Calculated properties

Q: What does DFT-r2SCAN give for MnAl2 in I4/mmm?
A: The density is 4.19 g/cm³ and the DOS at E_F is 0.352 per eV per atom.

Task: estimate the DFT-r2SCAN result for CrFeRhGe in I-4m2.
Answer: magnetization M 0.00 Bohr magnetons per atom
Experiment gives CrFeRhGe (alloy, Fm-3m) a saturation moment per atom of 0.725 μB (3 K, saturation magnetisation from M-H curve).

Task: estimate the r²SCAN+rVV10 result for SmN in Fm-3m, #225.
Answer: formation energy from the elements -1.82 eV per atom
Experimentally, it has a formation enthalpy of -1.71 eV/atom (rock salt).

Q: What does DFT-PBEsol give for Ta4MoC5 in I4/m, #87 (compare: mixture)?
A: The E_g (PBEsol) is 0.00 eV.

Task: estimate the DFT-PBE result for B2 DyMg (remark: 4f levels left out).
Answer: calculated energy gap 0.00 eV

Task: estimate the DFT-r2SCAN result for full-Heusler Ru2TiSi.
Answer: bulk modulus 266 GPa

Task: estimate the DFT-PBE result for Cs4CrS4 in I-43m, #217.
Answer: largest site-resolved magnetic moment 1.69 μB, volume magnetization μ_0M 0.04 T and ferromagnetic stabilization energy relative to the lowest competing magnetic order 0.0 meV per magnetic atom

Q: What does DFT-r2SCAN give for MgMn2H4 in Fd-3m, #227?
A: The formation energy from the elements is -0.05 eV per atom.

Q: What does DFT-r2SCAN give for Gd2Th5O13 in P1, #1?
A: The density is 9.20 g/cm³ and the energy relative to competing phases is 46 meV atom⁻¹.

Q: What does a test of r²SCAN+U's magnetic order (no splitting calculated) give for yavapaiite-type BaMo(PO4)2?
A: The average altermagnetic spin splitting (HSE06) is 0.000 eV.

Task: estimate the DFT-r2SCAN result for MgNi3Be2 in P6/mmm, #191.
Answer: formation energy from the elements -0.20 eV per atom

Task: estimate the DFT-r2SCAN result for LiEuAlF6 in P-31c, #163.
Answer: density 4.33 g/cm³, energy relative to competing phases -1 meV atom⁻¹ and atomization energy per atom 5.21 eV per atom